First-principles data

NaCl-type SrTe, ε_[111] = +1%, uniaxial by CHGNet 0.3.0 (machine-learned potential) -> E(ε) − E(0) 0.126 meV/atom, uniaxial stress σ (positive in tension) 0.107 GPa
TaCa₃CAs₂ (P-6m2) by PW91 -> density of states within about 0.2 eV of the Fermi energy 0.553 states/eV per atom
PbAlO₂ (P6₃/mmc) by MACE-MPA-0 (machine-learned potential) -> volume 18.2 Å³ per atom
NbVNa₂O₆ (Fm-3m) by SevenNet-0 (machine-learned potential) (remark: without LO-TO splitting) -> highest Γ-point phonon frequency 859 cm⁻¹
ZrAg₂BaTe₄ (Cmm2) by GGA-PBE (remark: without LO-TO splitting) -> highest Γ-point phonon frequency 232 cm⁻¹
TaTiSi₂ (P-6m2) by rev-vdW-DF2 -> density of states within about 0.2 eV of the Fermi energy 0.446 states/eV per atom, Fermi-surface average of vF 6.242 10⁵ m/s
CoRh (P3m1), (0001)-plane biaxial strain: +2.4% by GGA-PBE -> density of states within about 0.2 eV of the Fermi energy 1.370 states/eV per atom, Fermi-surface average of vF 2.800 10⁵ m/s, spin polarization near the Fermi level -11.30 %, largest local spin magnetic moment μ_spin 1.732 μ_B
KCl (P6₃/mmc) by PBEsol+D3 -> volume 36.6 Å³ per atom [measured: KCl (Fm-3m): volume 31.15 Å³/atom (diffraction)]
Pb₂SSe (R-3m), (0001)-plane biaxial strain: -1.5% by GGA-PBE -> volume 28.1 Å³ per atom
W₂TeO₉ (Cmmm) by GGA-PBE -> a 7.448 Å, b-axis lattice constant 12.78 Å, length of lattice vector c 3.831 Å, ρ_calc 5.822 g/cm3, mean nearest-neighbour distance 1.917 Å, distance from oxygen to the closest atom in its first coordination shell 1.915 Å
HfPbO₂S (P4/mmm), P = 3 GPa by LDA -> relative volume variation -2.121 %
SnYb₃O (Pm-3m) by SevenNet-l3i5 (machine-learned potential) -> volume 21.7 Å³ per atom [measured: volume 22.63 Å³/atom (diffraction)]